{"formula": "ScInSe₂", "sg": "R3̄m", "xc": "SevenNet-0 (machine-learned potential)", "lowest optical phonon at the zone centre (negative if imaginary) [cm⁻¹]": 36.17}
{"formula": "CaLaPd₂Pb₂", "sg": "P3̄m1", "xc": "MACE-MPA-0 (machine-learned potential)", "lowest optical phonon at the zone centre (negative if imaginary) [cm⁻¹]": -33.00}
{"formula": "Sc₄HfCd₅", "sg": "P4/mmm", "xc": "MACE-MPA-0 (machine-learned potential)", "lowest optical phonon at the zone centre (negative if imaginary) [cm⁻¹]": 49.06}
{"formula": "MgSc2HfO6", "sg": "R3", "xc": "MACE-MPA-0 (machine-learned potential)", "lowest optical phonon at the zone centre (negative if imaginary) [cm⁻¹]": 164.2}
{"formula": "In₄SnS₄", "sg": "Pa3̄", "xc": "PBEsol", "lowest optical phonon at the zone centre (negative if imaginary) [cm⁻¹]": 37.53}
{"formula": "TaSiC2", "sg": "P-4m2", "case": "on the lattice of TiSiC2", "xc": "r2SCAN", "lowest optical phonon at the zone centre (negative if imaginary) [cm⁻¹]": 193.1}
{"formula": "TiAu6Ag", "sg": "C2/m", "xc": "SevenNet-l3i5 (machine-learned potential)", "lowest optical phonon at the zone centre (negative if imaginary) [cm⁻¹]": 42.34}
{"formula": "C₃H₁₂GaN", "sg": "R3m", "case": "at 6 GPa", "xc": "rVV10", "lowest optical phonon at the zone centre (negative if imaginary) [cm⁻¹]": -248.1}
{"formula": "ZrIn₆", "sg": "Fm3̄m", "xc": "PET-MAD-S 1.6 (machine-learned potential)", "lowest optical phonon at the zone centre (negative if imaginary) [cm⁻¹]": 21.37}
{"formula": "Mn₂Co₃Ni₅", "sg": "P4/mmm", "xc": "MACE-MPA-0 (machine-learned potential)", "lowest optical phonon at the zone centre (negative if imaginary) [cm⁻¹]": 67.26}
{"formula": "CH4N2O", "sg": "P21212", "xc": "PBEsol+D3", "lowest optical phonon at the zone centre (negative if imaginary) [cm⁻¹]": 85.28}
{"formula": "MgCo₂Sn", "sg": "P4/mmm", "xc": "LDA", "lowest optical phonon at the zone centre (negative if imaginary) [cm⁻¹]": 136.3}
{"formula": "CuBiO₂", "sg": "P2₁/m", "case": "-2.25% biaxial strain in the (001) plane", "xc": "PBEsol", "lowest optical phonon at the zone centre (negative if imaginary) [cm⁻¹]": 68.56}
{"formula": "CrFe₅Pd₂", "sg": "I4/mmm", "xc": "rVV10", "remark": "doubtful", "lowest optical phonon at the zone centre (negative if imaginary) [cm⁻¹]": 113.1}
{"formula": "CsGaBr6", "sg": "P1", "xc": "PBEsol", "lowest optical phonon at the zone centre (negative if imaginary) [cm⁻¹]": 18.69}
{"formula": "PuCoC₂", "sg": "Amm2", "case": "+2.25% biaxial strain in the (001) plane", "xc": "CHGNet 0.3.0 (machine-learned potential)", "lowest optical phonon at the zone centre (negative if imaginary) [cm⁻¹]": 113.4}
{"formula": "TiWCo₄Ag₂", "sg": "P4̄m2", "xc": "MACE-MPA-0 (machine-learned potential)", "lowest optical phonon at the zone centre (negative if imaginary) [cm⁻¹]": 87.20}
{"formula": "NaCl-type potassium bromide", "case": "+3% uniaxial strain along [111]", "xc": "PBEsol", "lowest optical phonon at the zone centre (negative if imaginary) [cm⁻¹]": 108.6, "mean electronic relative permittivity": 2.605, "long-wavelength refractive index (mean over directions)": 1.614, "birefringence (extraordinary less ordinary index)": 0.004, "expt.": "unstrained KBr (Fm-3m): electronic permittivity 2.432 (at 589 nm, at sodium D line, not extrapolated to infinite wavelength), refractive index 1.559 (powder, at 589 nm, grain immersion)"}
{"formula": "MgHgGe2P4", "sg": "I-4", "xc": "PET-OMAD-S (machine-learned potential)", "lowest optical phonon at the zone centre (negative if imaginary) [cm⁻¹]": 57.54}
{"formula": "Zr₂WGe₂", "sg": "P4/mbm", "xc": "HSE12s", "lowest optical phonon at the zone centre (negative if imaginary) [cm⁻¹]": 24.36}
{"formula": "zirconium dodecaboride (ZrB₁₂)", "sg": "Fm3̄m", "case": "+1.2% biaxial strain in the (111) plane", "xc": "PBEsol", "lowest optical phonon at the zone centre (negative if imaginary) [cm⁻¹]": 182.3}
{"formula": "Fe₇V₆", "sg": "R3̄m", "xc": "PET-OMat-S (machine-learned potential)", "lowest optical phonon at the zone centre (negative if imaginary) [cm⁻¹]": 113.3}
{"formula": "Ga₃AlN₃Sb", "sg": "Pm", "xc": "PET-MAD-S 1.6 (machine-learned potential)", "lowest optical phonon at the zone centre (negative if imaginary) [cm⁻¹]": 81.32}
{"formula": "RbGaP", "sg": "C2/m", "xc": "PBEsol", "lowest optical phonon at the zone centre (negative if imaginary) [cm⁻¹]": 65.52}